First-principles data

rutile GeO2 / r2SCAN+rVV10 / energy of formation -1.90 eV/atom; vs observed: formation enthalpy = -580.2 kJ/mol (crII, 298.15 K)
triclinic ordered Zr0.125Ti0.875O2 (space group P1) / r2SCANh / energy of formation -3.40 eV/atom
anti-Th3P4-type Gd4Sb3 / r2SCAN+rVV10 / energy of formation -1.25 eV/atom; vs observed: formation enthalpy = -811.8 kJ/mol (powder, 300 K, calorimetry)
monoclinic Mg2NiNb2O8 (space group C2/c) / r²SCAN / energy of formation -2.69 eV/atom
MnGe3S8F48 (space group C2/m) / r2SCAN+rVV10 / energy of formation -2.10 eV/atom
hexagonal TaSe2 (space group P-6m2) / r2SCAN+D4 / energy of formation -0.94 eV/atom
hexagonal diamond Si (space group P63/mmc) / r2SCAN+rVV10 / energy of formation 0.01 eV/atom
monoclinic K2GeSe4 (space group P21/c) / r2SCAN+rVV10 / energy of formation -0.88 eV/atom